| formula | symmetry | system | theory | remark | result | expt. |
|---|---|---|---|---|---|---|
| CuTaO3 | R-3c, #167 | at 6 GPa | PET-OMat-S (machine-learned potential) | - | atomic volume 11.0 Å³/atom | - |
| Si3Ge2Sn | P3m1, #156 | - | PBEsol | - | atomic volume 23.1 Å³/atom | - |
| B20 CoSi | - | at 8 GPa | GFN1-xTB (tight binding) | - | atomic volume 11.1 Å³/atom | - |
| Mn3BiO8 | R-3m, #166 | - | PBE | - | lattice constant a 5.718 Å; lattice constant c 16.61 Å; crystal density 5.315 g/cc; mean nearest-neighbour distance 1.946 Å | - |
| VW2CN2 | Cm, #8 | (010) plane strained biaxially by +1.5% | PBEsol | - | longest C–neighbour distance in the first coordination sphere 2.176 Å; strain along the (010) plane normal -0.747 % | - |
| Hf2MoRu3Si3 | Amm2, #38 | - | r2SCAN | doubtful: the average over energy may be far from the value at the Fermi level itself, and can even change the other way | near-Fermi-level density of states (DOS, window half-width ≈ 0.2 eV) 0.556 states/eV per atom | - |
| NbWS2Se2 | P3m1 | - | r2SCAN | - | near-Fermi-level density of states (DOS, window half-width ≈ 0.2 eV) 0.444 states/eV per atom | - |
| rock-salt TiN | Fm-3m, #225 | (001) plane strained biaxially by -1.5% | LDA | - | near-Fermi-level density of states (DOS, window half-width ≈ 0.2 eV) 0.393 states/eV per atom; average Fermi velocity 7.415 10⁵ m/s | - |
| ordered Cd0.5Hg0.5Se0.5Te0.5 | P3m1, #156 | - | Stillinger-Weber (force field) | without LO-TO splitting | highest-frequency Γ mode without LO–TO splitting 241 cm-1 | - |
| LiNbCl6 | R-3, #148 | ε = -2.4% along [0001], all other strain components zero | PBEsol | - | theoretical E_g 1.93 eV | - |
| hcp Ru | - | (10-10) plane strained biaxially by -1.6% | PW91 | - | atomic volume 13.6 Å³/atom | unstrained Ru (P63/mmc): volume 13.55 Å³/atom (diffraction) |
| FePtPdNi | Pmm2 | - | PBE | - | theoretical E_g 0.00 eV | - |
| Cs2MnNiI6 | P-3m1 | -1.2% uniaxial strain along [1-100] | PBE | - | atomic volume 40.6 Å³/atom | - |
| TaTe2 | Pa-3, #205 | - | LDA | - | near-Fermi-level density of states (DOS, window half-width ≈ 0.4 eV) 1.207 states/eV per atom | - |
| Ta2O5 | Cmmm, #65 | - | PBE | - | longest Ta–neighbour distance in the first coordination sphere 2.226 Å | - |
| ordered CoGe0.25Si0.75 | R3, #146 | ε = +1.5% along [0001], all other strain components zero | GFN1-xTB (tight binding) | without LO-TO splitting | highest-frequency Γ mode without LO–TO splitting 400 cm-1 | - |
| ordered Zr0.5Ti0.5Si2 | Amm2, #38 | - | revPBE | - | formation energy -0.58 eV/atom | - |
| ordered In0.5Ga0.5P0.5As0.5 | Pm, #6 | (100) plane strained biaxially by +1.2% | optB88-vdW | - | atomic volume 25.6 Å³/atom | - |
| ZnSiO3 | Cm, #8 | (001) plane strained biaxially by +1% | PBEsol | doubtful | harmonic mean of the directional hole effective masses 1.447 mₑ | - |
| Si2CGe | Cm, #8 | uniaxially strained by +2.4% along [100] | PBEsol | - | near-Fermi-level density of states (DOS, window half-width ≈ 0.4 eV) 0.191 states/eV per atom; E(ε) − E(0) 4.132 meV atom⁻¹; σ (uniaxial, tension positive) 3.268 GPa | - |
| ordered GeTe0.5Se0.5 | - | freestanding sheet, uniaxial ε = -1% along the shortest lattice translation | PBE | - | harmonic mean of the directional hole effective masses 0.213 mₑ; E(ε) − E(0) 0.503 meV atom⁻¹; in-plane uniaxial stress (+ tensile, − compressive) -0.339 N/m | - |
| ordered Li3Cd0.5Zn0.5 | R-3m, #166 | (0001) plane strained biaxially by -1.2% | PBE | - | theoretical E_g 0.00 eV | - |
| HfPt2SSe5 | - | freestanding sheet | HSE06@PBE | doubtful | electron affinity 4.57 eV | - |
| A-type Y2O3 | P-3m1, #164 | (0001) plane strained biaxially by +1% | PBE | - | harmonic mean of the directional hole effective masses 0.929 mₑ; E(ε) − E(0) 2.323 meV atom⁻¹; avg. in-plane stress (+ = tension) 2.675 GPa | - |